Calculated properties

According to SevenNet-l3i5 (machine-learned potential), the (11-20) ordered Mg0.25Zn0.75O surface (R3m) (4.8 Å film) has a surface energy γ of 1.02 J m-2.
According to PET-OMAD-S (machine-learned potential), ordered RuGe0.5Si0.5 (Pmn2_1) (remark: without LO-TO splitting) has a highest optical phonon frequency at Γ of 398 1/cm.
At the PBE+D3(BJ) level, lanthanum oxide (P-3m1) shows an average volume per atom of 16.4 Å³ per atom. Measurements on La2O3 (Ia-3) find a volume of 18.62 Å³/atom (diffraction).
According to PBE, the (11-20) GaAl2Sb3 surface (P3m1) (4.4 Å film) has a mean NN distance of 2.644 angstrom, a film thickness (nucleus to nucleus) of 2.791 angstrom and a closest atom–atom distance of 2.642 angstrom.
According to PBEsol, the (11-20) B3As2Sb surface (P3m1) (7.0 Å film) has an electron affinity of 4.77 eV.
At the PBEsol level, the (001) NiSeS surface (P2_1/c) (11.4 Å film) shows a DOS within ~0.2 eV of E_F of 0.694 states/eV per atom.
According to MACE-MPA-0 (machine-learned potential), a Cd_{Ag} center in silver (1 in 27) has an energy of substitution of -0.21 eV.
At the r2SCAN level, the (11-20) surface of wurtzite InSb (P63mc) (9.2 Å film) shows a mean NN distance of 2.815 angstrom, a film thickness (nucleus to nucleus) of 7.472 angstrom and a closest atom–atom distance of 2.800 angstrom.
At the r2SCAN level, LaPd2Ge2 (I4/mmm) shows a DOS within ~0.4 eV of E_F of 0.534 states/eV per atom.
According to PBEsol, the (010) surface of LaY3O6 (Cm) (5.5 Å film) has a mean NN distance of 2.171 angstrom, a film thickness (nucleus to nucleus) of 4.311 angstrom and a closest atom–atom distance of 2.066 angstrom.
At the PBEsol level, the (100) InGa2N3 surface (Cmc2_1) (14.9 Å film) shows a mean NN distance of 1.949 angstrom, a film thickness (nucleus to nucleus) of 13.46 angstrom and a closest atom–atom distance of 1.833 angstrom.
At the RPBE level, the (0001) surface of corundum-type Ti2O3 (R-3c) (4.6 Å film) shows an electron work function of 3.06 eV. When Ti2O3 (R-3c) is measured, the work function is 3.9 eV (single crystal, (10-12) face, UHV cleaved).
At the HSE06 level, the (110) surface of half-Heusler ScAuSn (F-43m) (4.6 Å film) shows an IP of 4.20 eV.
At the PBEsol level, a Mo_{Zr} (q = 0) center in Li2ZrMoO6 (R3) (40-atom cell) shows a M_tot per cell of 1.976 μB and a largest single-site spin moment (m_max) of 0.576 μB.
At the SevenNet-0 (machine-learned potential) level, a Sc_{Sb} (q = 0) center in ScGe2SbTe5 (P3m1) (36-atom cell, from the pure elements) (remark: doubtful: it includes the strain energy of another functional's geometry) shows a formation enthalpy of -2.11 eV.
At the LDA level, a H_{i} (q = 0) center in sodium gallate (R-3m) (28-atom cell, from the pure elements) (remark: doubtful: it includes the strain energy of another functional's geometry) shows a formation enthalpy of 2.42 eV.
According to PET-MAD-S 1.6+D3(BJ) (machine-learned potential), In2Al2As2SbP (Pm) has a G_H of 30.47 GPa, an E_Hill of 78.34 GPa, a frequency of the highest optical mode at Γ in the computed cell of 391.1 1/cm, an alloy formation enthalpy from the Pmn21 parent compounds InAlAsSb and InAlAsP of 20.29 meV/atom, a Poisson's ratio ν_H in the Hill approximation of 0.285 and a H_V (empirical estimate) of 4.601 GPa.
According to PBEsol, the (100) ordered Cd0.5Zn0.5O surface (Pmn2_1) (5.1 Å film) has an electron affinity of 4.78 eV.
At the optB86b-vdW level, the (010) Lu2AlGaB8 surface (Amm2) (13.8 Å film) (remark: doubtful: it includes the strain energy of another functional's geometry) shows a surface energy γ of 3.00 J m-2.
At the PBEsol level, a V_{Al} (q = 0) center in AlBN2 (P-4m2) (64-atom cell) shows an average outward movement of the atoms coordinating the defect site of 0.035 angstrom and a maximum host-atom displacement Δr_max of 0.143 angstrom.
According to PBEsol, AlGaMgO4 (R3m) has an average volume per atom of 10.3 Å³ per atom.
At the PBEsol level, antiperovskite Ca3PbO (Pm-3m) (remark: doubtful) shows a G_H of 43.99 GPa, an E_Hill of 105.1 GPa, a C11 of 102.5 GPa, a C12 of 34.87 GPa, a C44 of 52.45 GPa and a Poisson's ratio ν_H in the Hill approximation of 0.195.
According to PBE, Na2Bi2S3O (Imm2) (remark: doubtful: the gap is so narrow that the bands may be inverted) has an electron band mass of 0.54 m_e.
According to PBE, AlWCN (P3m1) has a calculated bandgap energy of 0.00 eV.